* Ag2AlAsS4 (space group P1), P substituting for As, 1 in 4: DFT-PBEsol (remark: doubtful: the cells may differ in a second way, such as a distortion that only some of them made, so their differences needn't come from the stated change) substitution energy 0.15 eV
* NbMo2ReS8 (space group Pmm2): HSE06+D3(BJ) density of states within about 0.4 eV of the Fermi level 0.225 states/eV per atom
* Mo₂S₃Se (space group R3m, #160), P_{Se} center (site 1 of 2), 1 in 6: r²SCAN0 (remark: doubtful: the run may have ended in a false, metastable or unconverged electronic or spin state) calculated widest gap near the Fermi level 0.598 eV, calculated gap between filled and empty levels 0.000 eV, net spin moment of the cell 0.500 μB, largest spin moment on one atom 0.145 μB; vs measured: Mo2S3Se (alloy, P63/mmc): optical gap 1.79 eV (1 layer, photoluminescence)
* RbSrCl₃ (space group P4/mbm, #127): TPSS volume 35.4 Å³/atom
* FePd₇ (space group Fm-3m, #225), Ni_{Fe} center, 1 in 4: r²SCAN+rVV10 (remark: doubtful: it includes the strain energy of another functional's geometry) substitution energy 0.68 eV
* La3Ni3Au3Sn5Sb (space group P1), close pair: optB88-vdW density of states within about 0.4 eV of the Fermi level 0.438 states/eV per atom
* Y₃RhGa₃Sn₂ (space group P-62m, #189), (10-10) face, 12.4 Å film: DFT-HSE06 density of states within about 0.2 eV of the Fermi level 0.336 states/eV per atom
* ScTaO₄ (space group Pmn2₁, #31), P_{O} center (site 2 of 4), 1 in 16: DFT-PBEsol calculated gap between filled and empty levels 0.784 eV
* Rb₂K₂OBr₂ (space group I4/mmm, #139), (001) face, 8.6 Å film: HISS electron affinity 0.99 eV
* TiRuRhZn (space group F-43m, #216), (110) face, 8.5 Å film: DFT-PBEsol work function 4.64 eV
* RhSi₃As₂ (space group P1, #1): GW (G0W0 from HSE06) (remark: doubtful) calculated widest gap near the Fermi level 1.165 eV, calculated gap between filled and empty levels 1.165 eV
* Ga₈P₇As (space group P1, #1): DFT-PBEsol calculated widest gap near the Fermi level 1.373 eV, calculated gap between filled and empty levels 1.373 eV
* B4P2AsSb (space group Pmm2), neutral B vacancy (next to 2 As and 2 P), 32-atom cell: TM (remark: doubtful: the moment doesn't fit the electron count, so bands are partly filled on this k-mesh) net spin moment of the cell 1.806 μB, largest spin moment on one atom 0.146 μB
* ZrTa₂WC₄, (11-20) surface slab, about 8 Å thick, with Nb for the outermost Ta: DFT-PBEsol mean distance to the nearest neighbour 2.116 Å, height between the outermost atoms 6.386 Å, distance from a replaced site to the nearest atom of the rest of the film 2.080 Å
* Ti₃Mo₂Al (space group P4/mmm, #123), (110) face, 9.1 Å film: SCAN+rVV10 work function 4.67 eV
* Al₃AsSb₂ (space group P6₃mc, #186), neutral Al_{As} center, 48-atom cell: DD-RSH-CAM calculated widest gap near the Fermi level 0.224 eV, largest spin moment on one atom 0.355 μB